Calculated properties

PBE predicts that the (100) surface of Sr2HfTiO6 (I4/m) (11.2 Å film) (remark: doubtful: it includes the strain energy of another functional's geometry) has a surface energy of 1.1 J/m^2.

PBE gives a (101̄0) surface slab of Sc-Pb compound Sc₂Pb (about 9 Å thick, with Hf for the outermost Sc) an E_vac − EF of 3.9 eV.

TPSS gives In₂Ga₂AlSbAs₄ (Cm) (remark: doubtful: it includes the strain energy of another functional's geometry) a heat of formation of -0.2 eV per atom.

MACE-MPA-0 (machine-learned potential) gives Na₂SiO₃ (sodium metasilicate) (Cmc2₁) a mean atomic volume of 13 Å^3/atom. In experiments on it, the volume is 12.58 Å³/atom (diffraction).

WC gives a Te-on-I substitution in KI (potassium iodide) (Immm) (under -2.25% of biaxial strain in the (110) plane, 25% Te) a net magnetic moment of the simulation cell (spin only) of 1 Bohr magnetons and a largest atomic spin magnetic moment of 0.914 Bohr magnetons.

PET-OMat-S (machine-learned potential) predicts that Hf₄Si₄P₂ICl (I4mm) has a G_VRH of 66.86 GPa, a Young's modulus (Voigt–Reuss–Hill average) of 164.7 GPa, a maximum zone-centre phonon frequency ω_max of the modelled cell of 348.0 1/cm and an excess enthalpy over a mechanical mixture of P4mm Hf₂Si₂PI and P4mm Hf₂Si₂PCl of 23.23 meV per atom.

LDA gives SnGeSSe (Pmc2₁) an average electron effective mass of 0.33 mₑ.

PW91 gives cubic cesium lead fluoride a mean atomic volume of 23 Å^3/atom. In experiments on it, the volume is 21.77 Å³/atom (diffraction).

HSEsol predicts that a neutral Cs-on-Rb antisite in CsRbSnI6 (F-43m) (36-atom cell) has a computed max. energy gap near EF of 2.050 eV and a computed energy gap between occupied and unoccupied states of 0.588 eV.

PBE+D3(BJ) gives a Fe-on-Ga substitution (site 3 of 4) in Ga₄Se₃S (P3m1) (under -2.4% of biaxial strain in the (0001) plane, 1 in 16) an a-axis lattice constant of 3.639 Å, a lattice parameter c of 15.86 Å, a doped-site bond distance d_avg, averaged over the 4 nearest neighbours of 2.400 Å and a ΔV_atom/V_atom of -1.019 %.

LDA predicts that a Hg-on-Li substitution in LiAlPI (R3m) (1 in 7) has an electronic DOS in a window of about ±0.4 eV centered on the Fermi energy of 0.218 states/eV per atom.

PBE+D3(BJ) predicts that B2 AuMg (110) (Pm3̄m) (18.4 Å film) (remark: doubtful: it includes the strain energy of another functional's geometry) has a surface energy of 1.3 J/m^2.

LDA predicts that zinc-blende copper(I) chloride (110) (7.5 Å film) has an ionization potential of 5.5 eV.

SevenNet-l3i5 (machine-learned potential) gives Sb₄Se₃Te₃ (C2/m) a heat of formation of -0.2 eV per atom.

PBE gives GeSi₃ (112̄0) (R3m) (11.6 Å film, hydrogen-capped) an ionization potential of 4.6 eV.

HSE06 gives an isolated sheet of GeSe (germanium selenide) a computed band-gap energy of 1.7 eV.

PBEsol predicts that a neutral Ta vacancy in θ-tantalum nitride (36-atom cell) has an electronic DOS in a window of about ±0.4 eV centered on the Fermi energy of 0.211 states/eV per atom.

r2SCAN+D3(BJ) gives a neutral native Te interstitial in Mo₂Se₃Te (P3m1) (24-atom cell) (remark: doubtful: the cells may differ in a second way, such as a distortion that only some of them made, so their differences needn't come from the stated change) a computed energy gap between occupied and unoccupied states of 0.000 eV.

PET-OMat-S (machine-learned potential) predicts that mercury zinc selenide (Hg₄ZnSe₅) (R3m) has a lowest q = 0 optical phonon frequency ν_opt (minus sign if imaginary) of 19.31 1/cm.

PBEsol predicts that GaBP₂ (P3m1) has a computed lowest direct band-gap energy E_dir of 0.999 eV.

r2SCAN gives diamond-cubic Ge (Fd-3m) a polycrystalline P-wave velocity of 5.238 km s⁻¹, a transverse sound velocity vt of the polycrystalline aggregate of 3.223 km s⁻¹ and a Debye characteristic temperature from elastic data of 372.7 K. In experiments on Ge (Fd-3m), the longitudinal speed of sound is 5400 m/s (low frequency), the transverse speed of sound is 3.26 km/s and the Debye temperature is 360 K (3-layer polytype, calorimetric, fitted where Cm = half of 3R).

PET-OMat-S (machine-learned potential) predicts that the (100) surface of MnAs (manganese arsenide) (Pnma) (8.1 Å film) has a surface energy of 1.6 J/m^2.

WC gives a neutral Ag vacancy in Ba-Ag-Bi compound BaAgBi (P6₃/mmc) (24-atom cell, from the pure elements) (remark: doubtful: it includes the strain energy of another functional's geometry) a formation enthalpy of 0.4 eV.

WC predicts that In5GaPAs5 (Cm) has a heat of formation of -0.2 eV per atom.

PBEsol gives AgBiPI (112̄0) (R3m) (6.1 Å film) a surface energy of 0.3 J/m^2.

PBEsol predicts that a neutral P vacancy in InSnPBr (R3m) (28-atom cell) has a mean outward displacement of first-shell atoms from the defect site of -0.148 Å and a max. displacement of host atoms of 0.563 Å.

PBEsol gives HfZrO₄ (HZO) (P2₁/c) (remark: doubtful: it includes the strain energy of another functional's geometry) a heat of formation of -3.5 eV per atom.

MACE-MPA-0 (machine-learned potential) predicts that the (001) surface of PdAs2 (Pa-3) (6.0 Å film) has a surface energy of 0.6 J/m^2.

vdW-DF predicts that the (001) surface of MgO (Fm-3m) (4.3 Å film) has a surface energy of 1.1 J/m^2. Experiment gives the (001) surface of MgO (Fm-3m) a surface energy of 1.15 J/m² (single crystal, (001) face, 298 K, in air, cleavage).

PBE gives the (100) surface of BaCuNiAs2 (I-4m2) (4.2 Å film) an E_vac − EF of 4.4 eV.

rSCAN gives the (110) surface of Ta-V-Ru compound TaVRu₂ (P4/mmm) (4.1 Å film) a computed band-gap energy of 0.0 eV.

PBE+D3(BJ) gives tin germanide (SnGe) (P6₃mc) (remark: doubtful) an electronic DOS in a window of about ±0.2 eV centered on the Fermi energy of 0.035 states/eV per atom.